formula & space group & system & method & remark & result & experiment \\
\hline
cubic perovskite BaFeO3 & - & (111) biaxial strain, ε = +1.2% & PBEsol & - & lowest zone-center optical phonon frequency (negative if imaginary) 153.2 1/cm & - \\
CsPdBr3 & No. 12 & (100) biaxial strain, ε = +4.5% & optB88-vdW & - & elastic strain energy 6.206 meV atom⁻¹; average in-plane normal stress (+ tensile, − compressive) 0.595 GPa & - \\
ordered In0.25Ga0.75Sb0.5As0.5 & No. 6 & - & r2SCAN & - & volumetric mass density 5.481 g/cc; average distance from each atom to its closest neighbor 2.547 Å; a-axis length 7.000 Å; unit cell dimension b 4.223 Å; c-axis length 7.351 Å; cell angle beta (conventional cell) 90.14 degrees & - \\
zinc-blende InP & F-43m & - & LDA & without LO-TO splitting & highest phonon wavenumber at q = 0 (without LO–TO splitting) 307 1/cm & highest zone-centre phonon 306.9 cm⁻¹ (zinc blende (B3), confocal micro-Raman) \\
Pb3CdSnS5 & No. 160 & -1% uniaxial deformation along [0001] & PET-OMat-S (machine-learned potential) & without LO-TO splitting & highest phonon wavenumber at q = 0 (without LO–TO splitting) 239 1/cm & - \\
InGaSTe2 & Cc & -1% biaxial strain in the (001) plane & r2SCAN & - & ε_s 11.5 & - \\
TiMo2Si2C5 & No. 156 & - & PBEsol & - & elastic modulus C33 411.3 GPa; elastic modulus C44 37.42 GPa; Poisson's ratio from the Hill-averaged bulk and shear moduli 0.356; polycrystalline P-wave velocity 7.798 km/s; S-wave velocity of the polycrystalline material 3.686 km/s; Debye temperature from elastic constants 544.5 K & - \\
WPt2Cu & Pmmm & - & PET-MAD-S 1.6 (machine-learned potential) & without LO-TO splitting & highest phonon wavenumber at q = 0 (without LO–TO splitting) 187 1/cm & - \\
Ca2Al2In & No. 71 & lattice parameters set to Ca2Zn2In values & PBEsol & - & dimensionless electron–phonon coupling λ_el-ph 0.560; electron mean free path (EMFP) at room temperature 5.155 nm & - \\
Zn2InNO2 & No. 36 & - & sX-LDA & - & calculated E_g (direct) 1.524 eV & - \\
KGdTe2 & No. 166 & -0.8% uniaxial deformation along [0001] & r2SCAN+SOC & - & net magnetic moment μ 1.74 Bohr magnetons per atom & - \\
LiYAuGa & F-43m & - & WC & - & lowest zone-center optical phonon frequency (negative if imaginary) 91.62 1/cm & - \\
Hg2ZnSeTe2 & No. 44 & - & r2SCAN & - & E_form -0.34 eV/atom & - \\
NaSbS2 & No. 15 & - & r2SCAN & - & calculated energy gap 1.10 eV & optical gap 1.73 eV (at room temperature, by diffuse reflectance, on a powder) \\
Al2TaAsO8 & No. 65 & - & PBEsol & - & E_form -2.45 eV/atom & - \\
TaAg2In & No. 216 & - & r2SCAN & - & volume 18.4 Å³/atom & - \\